formula	space group	case	experiment	method	remark	result
SrZnFe(PO4)2	P-1	temperature: 300	-	Boltzmann equation in the hybrid HSE06	without scattering by spins	average lattice thermal conductivity at 300 K from the Boltzmann transport equation (HSE06) 2.12 W m-1 K-1; min. principal κL (300 K, BTE, HSE06) 1.77 W m-1 K-1; HSE06 Boltzmann-transport lattice thermal conductivity anisotropy (highest/lowest direction) at 300 K 1.37
Pd5AlSe2	I4/mmm	-	-	r2SCAN	-	ρ(300 K) for 8 nm × 8 nm wire from r2SCAN 60.7 micro-ohm cm
Lu2Si2O7(110) slab	C2/m	-	-	r2SCAN	-	surface formation energy 1.16 J/m²
CsLaNb2O7	P4/mmm	-	-	r2SCAN+rVV10	-	shear modulus 50 GPa; Young's modulus 125 GPa
Zn(IO3)2·H2O(011) slab	P21/c	-	-	r2SCAN	-	surface formation energy 0.25 J/m²
YAgTe2	P-421m	-	-	DD-r2SCANH with spin-orbit coupling	-	calculated VBM–CBM gap 1.58 eV
BaLa4Ti4O15	P3c1	-	BaLa4Ti4O15 (P-3c1): band gap = 3.85 eV (powder, diffuse reflectance onset)	HSE06	-	calculated direct band gap 4.66 eV; ρ 6.18 g/cm3; formation energy ΔEcp relative to the most competing phases 29 meV per atom
In2SnTe	I-42d	-	-	Boltzmann equation in r2SCAN+rVV10	-	coherence fraction κC/(κP + κC) at 300 K from r2SCAN BTE calculations 2.47 %; ratio of maximum to minimum directional lattice thermal conductivity at 300 K from the Boltzmann transport equation with the r2SCAN functional 1.13; smallest eigenvalue of the κL tensor at 300 K (r2SCAN-BTE) 3.66 W m-1 K-1; ⟨Γ/ω⟩ (phonon BTE, r2SCAN, 300 K) 2.02 %; direction-averaged lattice contribution to the thermal conductivity at 300 K from Boltzmann transport theory at the r2SCAN level 3.97 W m-1 K-1
Cu2CdGeTe4	I-42m	(110) surface	-	r2SCAN	may be polar	surface formation energy 0.40 J/m²
Ca9Pb3O2	P-3m1	-	-	r2SCAN	-	ρ 4.75 g/cm3; formation energy ΔEcp relative to the most competing phases 19 meV per atom; cohesive energy per atom 3.74 eV atom⁻¹
CuGaI4	P-42c	-	-	HSE06	-	calculated VBM–CBM gap 2.73 eV
FeVMoO7	P-1	-	-	r2SCAN+U	-	net magnetic moment μ 0.00 μB per atom
Ta4NiGa	I422	-	-	r2SCAN	-	enthalpy of formation -0.25 eV atom⁻¹
Sc3Ni2Al4	P-6	-	-	r2SCAN	-	shear modulus 60 GPa; Young's modulus 152 GPa
HgZn3Te4	I-42m	-	-	r2SCAN	-	enthalpy of formation -0.47 eV atom⁻¹
V3Re(210) slab	Fm-3m	-	-	r2SCAN	-	surface formation energy 3.34 J/m²